Simulation summary

Formula; Symmetry; System; Method; Remark; Work function [eV]; observed
V2CO(11-20) surface; R-3m; 5.8 Å thick layer; LDA; -; 4.2; -
VGeSi(110) surface; F222; 4.1 Å thick layer; PBE; -; 4.1; -
Ti3CN2(10-10) surface; P-3m1; 7.9 Å thick layer; r2SCAN; -; 4.0; -
NiZnSn2; -; thin (10-10)-oriented layer, ~7 Å thick, outermost Sn replaced by Ge; PBEsol; -; 4.5; -
Ta3CN2; Cm; (010) surface, 7.4 Å film; r2SCAN; -; 4.6; -
Ru2IrNi2Al5(110) surface; P4mm; 4.2 Å thick layer; PBEsol; -; 4.9; -
Fe2RhCo(001) surface; Cmcm; 6.2 Å thick layer; PBE; -; 4.8; -
CaLa5(010) surface; C2/m; 7.5 Å thick layer; PBEsol; -; 2.0; -
YTaGa6; I4mm; (100) surface, 10.0 Å film; r2SCAN; -; 4.0; -
NbMoS3Se; -; two-dimensional (2D) nanosheet; WC; doubtful; 6.0; -
NiCuAl; Cm; (010) surface, 4.1 Å film; PBE; -; 4.4; -
pyrite-type palladium diselenide(001) surface; -; 9.4 Å thick layer; PBE; -; 4.9; PdSe2 (puckered pentagonal layered, Pbca): work function = 4.88 eV (film, 20 layers, Kelvin probe force microscopy)
ZrCoH3; Cmcm; (100) surface, 5.3 Å film; PBEsol; -; 3.7; -
RuIr; P4/mmm; (110) surface, 9.5 Å film; PBEsol; -; 5.3; -
MoRu(11-20) surface; P-6m2; 6.8 Å thick layer; PBE; -; 4.2; -
3R-niobium disulphide; -; two-dimensional (2D) nanosheet, 1-layer; rev-vdW-DF2; -; 6.2; -
Mg4AlSb(11-20) surface; R-3m; 9.4 Å thick layer; LDA; -; 3.8; -
TiTaRu4Al2(11-20) surface; R-3m; 4.3 Å thick layer; r2SCAN; -; 4.6; -
Ti (titanium); -; thin (10-10)-oriented layer, approximately 13 Å thick; WC; -; 3.0; -
SrPb(010) surface; Cmcm; 12.4 Å thick layer; r2SCAN; -; 2.2; -
HfZr(11-20) surface; P-6m2; 4.8 Å thick layer; r2SCAN; -; 3.3; -
Li2Sn5; P4/mbm; (100) surface, 5.1 Å film; RPBE; -; 3.6; -
BaSn(001) surface; Cmcm; 9.5 Å thick layer; PBE; -; 3.0; -
Pt2Ga3(0001) surface; P-3m1; 5.2 Å thick layer; PBE; -; 4.5; -
NiAs-type chromium antimonide(10-10) surface; -; 13.7 Å thick layer; WC; -; 4.8; -
CoCu(11-20) surface; P-6m2; 4.9 Å thick layer; PW91; -; 4.1; -
beta-MoSi2; P6222; (0001) surface, 8.8 Å film; r2SCAN; -; 4.1; MoSi2 (I4/mmm): work function = 4.5 eV
LaRu2Si2(100) surface; I4/mmm; 8.4 Å thick layer; BLYP; -; 3.9; -
CoPd; R-3m; (10-10) surface, 5.4 Å film; r²SCAN+rVV10; -; 4.6; -
RuNiSi2(100) surface; P2_1; 9.1 Å thick layer; HSE06; -; 4.4; -
cubic gallium antimonide(110) surface; -; 6.5 Å thick layer; PBEsol; -; 4.6; work function = 4.76 eV (single crystal, (110) face, p-type)
tellurium-I(0001) surface; -; 8.0 Å thick layer; HSE03; -; 5.1; Te (hexagonal, P3121): work function = 4.95 eV